According to DFT (LDA), alpha-zirconium monosilicide has a density of states N(E) averaged over approximately E_F ± 0.2 eV of 0.261 states/eV per atom. According to WC, tungsten monophosphide in #187 has a density of states N(E) averaged over approximately E_F ± 0.2 eV of 0.379 states/eV per atom and a ⟨v_F⟩ of 6.866 10⁵ m/s. According to vdW-DF-cx, Cu₃Ni in #65 has a density of states N(E) averaged over approximately E_F ± 0.2 eV of 0.510 states/eV per atom and a ⟨v_F⟩ of 5.483 10⁵ m/s. According to DFT (PBE), Co₆GeSi in #123 has a density of states N(E) averaged over approximately E_F ± 0.2 eV of 1.488 states/eV per atom, a degree of spin polarisation around E_F of -79.34 % and a highest spin magnetic moment among all atomic sites of 1.147 μB. At the WC level, delta′-niobium(III) nitride in #194 (started as NiAs type) shows a density of states N(E) averaged over approximately E_F ± 0.2 eV of 0.311 states/eV per atom and a ⟨v_F⟩ of 4.045 10⁵ m/s. At the DFT (PBEsol) level, C₄NbTiW₂ in #25 (at 10 GPa) shows a density of states N(E) averaged over approximately E_F ± 0.2 eV of 0.664 states/eV per atom. According to rSCAN, Al₆NbTi₂ in #21 (on the lattice of NbW2Al6) has a density of states N(E) averaged over approximately E_F ± 0.2 eV of 0.996 states/eV per atom. In the lab, unstrained F2Fe2OS2Sr2 (I4/mmm) shows an ordered moment of 3.3 μB (for Fe, 12 K, neutron powder diffraction). According to DFT (PBE), F₂Fe₂OS₂Sr₂ in #139 (+1% uniaxial strain along [100]) has a density of states N(E) averaged over approximately E_F ± 0.2 eV of 0.393 states/eV per atom, a highest spin magnetic moment among all atomic sites of 3.423 μB, an E_strain of 0.387 meV/atom and a stress along the uniaxial loading direction (positive for tension) of 0.967 GPa. At the DFT (PBEsol) level, AuCeSb₂ in #129 (remark: doubtful) shows a density of states N(E) averaged over approximately E_F ± 0.2 eV of 1.163 states/eV per atom and a degree of spin polarisation around E_F of 63.48 %. At the DFT (LDA) level, AgAuNi₄Sn₄ in #6 (+1.2% uniaxial strain along [010]) shows a density of states N(E) averaged over approximately E_F ± 0.2 eV of 0.362 states/eV per atom, an E_strain of 0.941 meV/atom and a stress along the uniaxial loading direction (positive for tension) of 1.430 GPa. According to DFT (LDA), AgF₆TiTl₂ in #225 (+1.5% biaxial strain in the (001) plane) (remark: doubtful) has a density of states N(E) averaged over approximately E_F ± 0.2 eV of 0.665 states/eV per atom. According to PBE+rVV10L, CaNb₂O₆Sr in #123 (remark: doubtful) has a density of states N(E) averaged over approximately E_F ± 0.2 eV of 0.250 states/eV per atom. At the DFT (LDA) level, CNTaZr in #156 shows a density of states N(E) averaged over approximately E_F ± 0.2 eV of 0.219 states/eV per atom and a ⟨v_F⟩ of 5.324 10⁵ m/s. At the DFT (PBEsol) level, γ-CuTi-type AgTi shows a density of states N(E) averaged over approximately E_F ± 0.2 eV of 0.464 states/eV per atom and a ⟨v_F⟩ of 3.969 10⁵ m/s. According to DFT (PBEsol), AgAuPt₂ in #10 (+3.6% shear strain between [010] and [001]) has a density of states N(E) averaged over approximately E_F ± 0.2 eV of 0.495 states/eV per atom, an E_strain of 3.353 meV/atom and a τ of 1.877 GPa. At the DFT (PBEsol) level, BaTi3O6 in P4/mmm (at 3 GPa) shows a density of states N(E) averaged over approximately E_F ± 0.2 eV of 0.427 states/eV per atom, a degree of spin polarisation around E_F of 60.95 % and a highest spin magnetic moment among all atomic sites of 1.443 μB. At the DFT (r2SCAN) level, BNi₆Si₂ in #189 (+1.6% uniaxial strain along [0001]) shows a density of states N(E) averaged over approximately E_F ± 0.2 eV of 0.409 states/eV per atom. At the MS2 level, tellurium in #221 (-1.5% biaxial strain in the (110) plane) shows a density of states N(E) averaged over approximately E_F ± 0.2 eV of 0.542 states/eV per atom and a half-trace of the in-plane stress tensor (compression negative) of -1.008 GPa. According to PBE+D3(BJ), S₂Se₂VW in #187 (+2% uniaxial strain along [1-100]) has a density of states N(E) averaged over approximately E_F ± 0.2 eV of 0.420 states/eV per atom, a degree of spin polarisation around E_F of -47.10 %, a highest spin magnetic moment among all atomic sites of 0.673 μB, an E_strain of 4.032 meV/atom and a stress along the uniaxial loading direction (positive for tension) of 3.557 GPa. At the WC level, alpha-manganese monotelluride (remark: doubtful) shows a density of states N(E) averaged over approximately E_F ± 0.2 eV of 0.157 states/eV per atom. At the DFT (LDA) level, C₃GePb₄ in #156 shows a density of states N(E) averaged over approximately E_F ± 0.2 eV of 0.317 states/eV per atom. According to PW91, Pt2In3 in P-3m1 has a density of states N(E) averaged over approximately E_F ± 0.2 eV of 0.257 states/eV per atom. According to DFT (LDA), FeMnPd in #156 (remark: not the ground state) has a density of states N(E) averaged over approximately E_F ± 0.2 eV of 1.310 states/eV per atom, a ⟨v_F⟩ of 2.239 10⁵ m/s, a degree of spin polarisation around E_F of 4.20 % and a highest spin magnetic moment among all atomic sites of 2.821 μB. According to DFT (PBEsol), ClMg₂P in #115 (on the lattice of Co2PCl) has a density of states N(E) averaged over approximately E_F ± 0.2 eV of 0.344 states/eV per atom and a ⟨v_F⟩ of 7.184 10⁵ m/s. According to r2SCAN+rVV10, Ce3InO in Pm-3m has a density of states N(E) averaged over approximately E_F ± 0.2 eV of 1.393 states/eV per atom, a degree of spin polarisation around E_F of 54.47 % and a highest spin magnetic moment among all atomic sites of 0.965 μB. At the DFT (LDA) level, HgPSbZn₂ in #99 (on the lattice of HgZn2PAs) (remark: doubtful) shows a density of states N(E) averaged over approximately E_F ± 0.2 eV of 0.352 states/eV per atom. At the DFT (LDA) level, Ge₂IrPt in #31 (at 3 GPa) shows a density of states N(E) averaged over approximately E_F ± 0.2 eV of 0.152 states/eV per atom. According to DFT (r2SCAN), Co₂Nb in #227 has a density of states N(E) averaged over approximately E_F ± 0.2 eV of 1.475 states/eV per atom. At the PW91 level, Mo₂N₄WZr in #164 shows a density of states N(E) averaged over approximately E_F ± 0.2 eV of 0.387 states/eV per atom. At the DFT (PBEsol) level, A15 GeMo₃ in #223 shows a density of states N(E) averaged over approximately E_F ± 0.2 eV of 0.520 states/eV per atom. At the DFT (LDA) level, MoSe₂TaTe₂ in #156 (+2.4% biaxial strain in the (0001) plane) shows a density of states N(E) averaged over approximately E_F ± 0.2 eV of 0.531 states/eV per atom. According to rev-vdW-DF2, AsIW in #187 (on the lattice of WPI) has a density of states N(E) averaged over approximately E_F ± 0.2 eV of 0.721 states/eV per atom.